Simulation summary

Compound; Symmetry; System; experiment; Functional; Cell volume per atom [Å3/atom]
orthorhombic Co2PdNi; Cmmm; -; -; MACE-MPA-0 (machine-learned potential); 12
orthorhombic Au3Pd; Pmmn; -; -; DFT-PBE; 17
monoclinic Ge2HfN4; Pm; +1.5% (010) biaxial strain; -; PET-OMAD-S (machine-learned potential); 14
cubic elemental cadmium; Fm-3m; -; Cd (P63/mmc): volume = 21.59 Å³/atom (diffraction); PET-OMat-S (machine-learned potential); 23